{"formula": "Mo2Se3Te", "sg": "P3m1", "case": "-2.4% (0001) biaxial strain", "experimental value": "Mo2Se3Te (alloy, P63/mmc): optical gap = 1.42 eV (1 layer, photoluminescence peak)", "xc": "GW (G0W0@LDA)", "calculated energy gap [eV]": 0.98}
{"formula": "GeSi11", "sg": "P-4m2", "case": "+3.6% (001) biaxial strain", "xc": "WC", "calculated energy gap [eV]": 0.00}
{"formula": "cubic BAs", "sg": "F-43m", "case": "+2.25% shear strain between [001] and [110]", "experimental value": "unstrained BAs (cubic (zinc blende), F-43m): band gap = 1.82 eV (single crystal, 300 K, UV-visible absorption)", "xc": "PBE0@PBE", "calculated energy gap [eV]": 2.33}
{"formula": "InAl2P3", "sg": "P3m1", "case": "under 6 GPa pressure", "xc": "HSE06", "calculated energy gap [eV]": 1.81}
{"formula": "Sc3HfCu8", "sg": "R3m", "xc": "BLYP", "calculated energy gap [eV]": 0.00}
{"formula": "HfTa2Nb2N5", "sg": "I4mm", "case": "I4mm order with 40% unlike pairs", "xc": "LDA", "calculated energy gap [eV]": 0.00}
{"formula": "MgCdSe2", "sg": "R3m", "case": "with the lattice vectors of MgZnSe2", "xc": "LDA", "calculated energy gap [eV]": 1.50}
{"formula": "MoReS4", "sg": "P-3m1", "case": "under 6 GPa pressure", "xc": "LDA", "calculated energy gap [eV]": 0.00}
{"formula": "ScSnSe2I", "sg": "I-4m2", "xc": "RPBE+SOC", "calculated energy gap [eV]": 0.71}
{"formula": "A-type Y2O3", "experimental value": "Y2O3 (bixbyite, Ia-3): band gap = 5.5 eV", "xc": "GGA-PBEsol", "calculated energy gap [eV]": 4.09}
{"formula": "Ba2HfTe4", "sg": "I4/mmm", "case": "+2.4% biaxial strain in the (001) plane", "xc": "GGA-PBEsol", "calculated energy gap [eV]": 0.00}
{"formula": "W2SeTe3", "case": "ultrathin sheet, +1.5% in-plane uniaxial strain perpendicular to the shortest lattice vector", "xc": "GGA-PBE", "calculated energy gap [eV]": 1.10}
{"formula": "WVSTe3", "sg": "P3m1", "xc": "rVV10", "calculated energy gap [eV]": 0.00}
{"formula": "InAlO3", "sg": "R-3c", "case": "with the lattice vectors of LaAlO3", "xc": "r²SCAN", "calculated energy gap [eV]": 2.00}
{"formula": "rhombohedral Sb", "sg": "R-3m", "case": "+6.75% shear strain between [0001] and [1-100]", "experimental value": "unstrained Sb (amorphous): band gap = 0.1 eV", "xc": "GGA-PBEsol", "calculated energy gap [eV]": 0.00}
{"formula": "2H-CuGaO2", "sg": "P63/mmc", "case": "+3% biaxial strain in the (0001) plane, other dimensions held", "experimental value": "unstrained CuGaO2 (phase not stated): optical gap = 3.6 eV (direct absorption edge, at F and L points)", "xc": "HSEsol", "calculated energy gap [eV]": 1.86}